Simulation summary

Calculations on ordered K₀.₂₅Na₀.₇₅AlSiO₄ [P6₃] with HSE06 hybrid DFT yield a theoretical minimum vertical gap between the valence and conduction bands of 6.58 eV.
With HSE06 hybrid DFT, we obtain for Sr₃MoN₄ [Pbca] a theoretical minimum vertical gap between the valence and conduction bands of 3.28 eV, a D_calc of 4.68 g/cm³ and an energy relative to competing phases of -62 meV/atom.
Calculations on CrNb₃O₆ [P1] with r²SCAN+U yield a theoretical minimum vertical gap between the valence and conduction bands of 0.51 eV.
Calculations on Rb₄U₃O₈(AsO₄)₂ [P2₁/m] with HSE06 hybrid DFT yield a theoretical minimum vertical gap between the valence and conduction bands of 4.05 eV.
With HSE06 hybrid DFT, we obtain for CaAgF3 [R3c] a theoretical minimum vertical gap between the valence and conduction bands of 4.38 eV.
Calculations on Sr2HCl2F [P4/nmm] with HSE06 hybrid DFT yield a theoretical minimum vertical gap between the valence and conduction bands of 5.26 eV.
In experiments on LiMgN (alloy, Fm-3m), the band gap is 3.3 eV. With HSE06 hybrid DFT, we obtain for orthorhombic LiMgN a theoretical minimum vertical gap between the valence and conduction bands of 3.49 eV.
With HSE06 hybrid DFT, we obtain for YSb3Te6 [P21/m] a theoretical minimum vertical gap between the valence and conduction bands of 0.80 eV.
Calculations on In₃VO₆ [Ia-3] with HSE06 hybrid DFT yield a theoretical minimum vertical gap between the valence and conduction bands of 2.23 eV, a D_calc of 6.61 g/cm³ and an energy relative to competing phases of 34 meV/atom.
Calculations on dimorphite (As4S3) [Pnma] with HSE06 hybrid DFT yield a theoretical minimum vertical gap between the valence and conduction bands of 2.86 eV.
With HSE06 hybrid DFT, we obtain for BaSiP2 [C2/c] a theoretical minimum vertical gap between the valence and conduction bands of 1.42 eV, a D_calc of 3.83 g/cm³ and an energy relative to competing phases of -12 meV/atom.
When Cu2CdGeS4 (Pmn21) is measured, the band gap is 2.05 eV (orthorhombic). Calculations on wurtzite-stannite Cu2CdGeS4 [Pmn21] with HSE06 hybrid DFT yield a theoretical minimum vertical gap between the valence and conduction bands of 1.68 eV.
With HSE06 hybrid DFT, we obtain for Ga₄SnSb₂Te [I-42m] a theoretical minimum vertical gap between the valence and conduction bands of 0.79 eV.
With HSE06 hybrid DFT, we obtain for Cu₂HgSnTe₂Se₂ [C2] a theoretical minimum vertical gap between the valence and conduction bands of 0.36 eV and a theoretical Eg^SOC of 0.23 eV.
Calculations on K₂Sr₃I₈ [C2/m] with HSE06 hybrid DFT yield a theoretical minimum vertical gap between the valence and conduction bands of 5.10 eV.
Calculations on AgGaTeS [Cc] with HSE06 hybrid DFT yield a theoretical minimum vertical gap between the valence and conduction bands of 1.63 eV.
Calculations on Al₂SiTe [I-42d] with HSE06 hybrid DFT yield a theoretical minimum vertical gap between the valence and conduction bands of 1.58 eV.
Calculations on Hg2PI [Pmma] with HSE06+D3 yield a theoretical minimum vertical gap between the valence and conduction bands of 1.78 eV, a D_calc of 7.75 g/cm³ and an energy relative to competing phases of 22 meV/atom.
Calculations on Sr3SbBO3 [P63/mmc] with HSE06 hybrid DFT yield a theoretical minimum vertical gap between the valence and conduction bands of 3.03 eV.
Calculations on BiTiRuO₆ [P312] with HSE06 hybrid DFT yield a theoretical minimum vertical gap between the valence and conduction bands of 1.67 eV.
Calculations on CaLaCr2O6 [Pmn21] with HSE06 hybrid DFT yield a theoretical minimum vertical gap between the valence and conduction bands of 1.31 eV.
In the lab, RbBr (Fm-3m) shows a band gap of 7.2 eV (NaCl structure). With HSE06 hybrid DFT, we obtain for B1 RbBr a theoretical minimum vertical gap between the valence and conduction bands of 5.44 eV.
With HSE06 hybrid DFT, we obtain for CuMnGaSe3 [I-42d] a theoretical minimum vertical gap between the valence and conduction bands of 1.92 eV.
Calculations on Mn₂TiO₆ [P-31m] with r2SCAN meta-GGA yield a theoretical minimum vertical gap between the valence and conduction bands of 1.84 eV.
Calculations on SrNi₄O₈ [R-3m] with HSE06 hybrid DFT yield a theoretical minimum vertical gap between the valence and conduction bands of 1.71 eV, a D_calc of 4.54 g/cm³ and an energy relative to competing phases of 99 meV/atom.
Calculations on K₂LiVO₄ [C2/m] with HSE06 hybrid DFT yield a theoretical minimum vertical gap between the valence and conduction bands of 5.70 eV.
With HSE06 hybrid DFT, we obtain for RbNbF6 [R-3] a theoretical minimum vertical gap between the valence and conduction bands of 7.66 eV.
Calculations on CsPOS₂ [Immm] with HSE06 hybrid DFT yield a theoretical minimum vertical gap between the valence and conduction bands of 4.12 eV.
Calculations on rock-salt MgS [Fm-3m] with HSE06 hybrid DFT yield a theoretical minimum vertical gap between the valence and conduction bands of 4.89 eV.
Experiment gives RbAlSiO4 (Pna21) a density of 3.14 g/cm³. Calculations on ABW-type RbAlSiO₄ with PBE0 yield a theoretical minimum vertical gap between the valence and conduction bands of 6.92 eV, a theoretical Eg^SOC of 6.92 eV, a D_calc of 3.12 g/cm³ and an energy relative to competing phases of -48 meV/atom.
With HSE06 hybrid DFT, we obtain for Ag₃AsSe₄ [Pmn2₁] a theoretical minimum vertical gap between the valence and conduction bands of 0.98 eV.
Measurements on BaS (Fm-3m) find a smallest direct gap of 3.94 eV (NaCl type, single crystal, 2 K, direct gap at X point). Calculations on rock-salt BaS [Fm-3m] with HSE06 hybrid DFT yield a theoretical minimum vertical gap between the valence and conduction bands of 3.28 eV.